Simulation summary

- Zn4Ga2O7 (P63/mmc): SevenNet-l3i5 (machine-learned potential) formation energy per atom -1.57 eV/atom
- CeNiPdAl3 (P63/mmc): PET-OMat-S (machine-learned potential) (remark: without LO-TO splitting) highest optical phonon frequency at Γ 442 cm-1
- LaPt5 (P6/mmm), +1.6% uniaxial strain along [1-100]: optB88-vdW (remark: doubtful) density of states N(E) averaged over approximately EF ± 0.2 eV 0.767 states/eV per atom
- Lu2InGaSe6 (P-3m1): DFT-r2SCAN volume per atom 28.0 Å³ per atom
- SnCO4 (C2/m): DFT-PBEsol volume per atom 13.2 Å³ per atom
- Mg2Cd3Hg3Te8 (P222): DFT-PBE volume per atom 36.0 Å³ per atom
- Sb2Te3 (Immm): DFT-PBEsol volume per atom 30.6 Å³ per atom [observed: Sb2Te3 (R-3m): volume 31.24 Å³/atom (diffraction)]
- cubic BaMoO3, P = 2 GPa: DFT-PBEsol (remark: without LO-TO splitting) highest optical phonon frequency at Γ 577 cm-1
- InGaPAs (R3m): DFT (LDA) volume per atom 23.8 Å³ per atom
- ZrW2TaSi4 (Pm): SevenNet-l3i5 (machine-learned potential) (remark: without LO-TO splitting) highest optical phonon frequency at Γ 461 cm-1
- RbPb2I5 (I4/mcm): DFT-HSE06 calculated band gap 2.67 eV
- C54-TiSi2, uniaxially strained by -2% along [001]: PET-OMat-S (machine-learned potential) elastic strain energy 6.612 meV per atom, σ_uniaxial (tensile > 0) -7.630 GPa
- wurtzite BAs, (0001) in-plane biaxial strain of -2%: WC elastic strain energy 14.53 meV per atom, mean in-plane stress (negative in compression) -8.499 GPa
- ZrSSe, sheet: DFT-PBEsol conduction band minimum below the vacuum level 5.38 eV
- CuGaBr4 (C2/m), uniaxially strained by +1% along [010]: PBE+D3(BJ) unit cell dimension b 3.791 angstrom, cell length c 6.457 angstrom, ρ_calc 5.049 g/cm^3, mean nearest-neighbor separation 2.551 angstrom, minimum distance from Cu to its nearest neighbors 2.619 angstrom, longest center-to-vertex distance in the Cu coordination polyhedron 2.658 angstrom
- CaCu5 (P6/mmm), (0001) in-plane biaxial strain of +1.5%: DFT-r2SCAN unit cell dimension a 5.145 angstrom, cell length c 3.938 angstrom, ρ_calc 6.580 g/cm^3, mean nearest-neighbor separation 2.551 angstrom, minimum distance from Ca to its nearest neighbors 2.971 angstrom, longest center-to-vertex distance in the Ca coordination polyhedron 3.240 angstrom [observed: unstrained CaCu5 (hP6, P6/mmm): a = 5.09 Å]
- BaCaYTaO6 (F-43m): DFT-PBE effective mass of electrons 0.60 m_e
- MgSnSe2 (P4mm): rev-vdW-DF2 volume per atom 27.3 Å³ per atom
- Mg3As2 (Pn-3m), (001) biaxial strain, ε∥ = +2.4%, ε⊥ = 0: PET-OMat-S+D3(BJ) (machine-learned potential) (remark: without LO-TO splitting) highest optical phonon frequency at Γ 348 cm-1
- BaSrH4 (P4/mmm): DFT (LDA) volume per atom 17.8 Å³ per atom
- cubic Si3N4, P = 4 GPa: rSCAN calculated minimum direct band gap 4.075 eV [observed: Si3N4 (γ, spinel, Fd-3m) at ambient pressure: band gap 5.05 eV]
- zinc-blende AlAs (F-43m): DFT-PBE ρ_calc 3.601 g/cm^3, mean nearest-neighbor separation 2.481 angstrom, unit cell dimension a 5.728 angstrom, mean bond length between the As site and its 4 nearest neighbours 2.481 angstrom [observed: density 3.76 g/cm³ (zincblende), a = 5.62 Å (zincblende, 298 K)]
- Ba2ScTaO6 (P4/mmm), (001) in-plane biaxial strain of -2.4%: DFT-PBE (remark: doubtful) effective mass of electrons 0.43 m_e
- Pt2GeSi (Pmn21), (010) in-plane biaxial strain of +1%: DFT-PBE (remark: doubtful: it includes the strain energy of another functional's geometry) elastic strain energy -2.662 meV per atom
- CaYAl8 (Cmmm), uniaxially strained by +2.4% along [010]: DFT-PBE volume per atom 20.6 Å³ per atom
- Al4NPAs2 (R3m), P = 9 GPa: DFT-PBEsol volume per atom 17.3 Å³ per atom
- GaAl4BN6 (P3m1): PET-OMat-S (machine-learned potential) min. optical phonon freq. at Γ (imag. as negative) 100.6 cm-1
- LaYO3 (P3m1): DFT-HSE06 calculated minimum direct band gap 5.948 eV
- In4NPAs2 (Cm): DFT-HSE06 (remark: doubtful: it includes the strain energy of another functional's geometry) energy measured from that of the Pm ordering with an unlike-pair fraction of 62% 13.78 meV per atom
- CoCuAl2 (P4/mmm): PW91 calculated band gap 0.00 eV
- TiHf3C3N (R3m), +1% biaxial strain in the (0001) plane: MACE-MPA-0 (machine-learned potential) elastic strain energy 4.421 meV per atom, mean in-plane stress (negative in compression) 5.910 GPa
- CrNi3 (R-3m), -1.2% biaxial strain in the (0001) plane: PET-OMat-S (machine-learned potential) elastic strain energy 4.528 meV per atom, mean in-plane stress (negative in compression) -5.808 GPa